Calculated properties

With PET-MAD-S 1.6 (machine-learned potential), we obtain for geikielite (MgTiO3) an average volume per atom of 10 A^3/atom. When MgTiO3 (R-3) is measured, the volume is 10.26 Å³/atom (diffraction).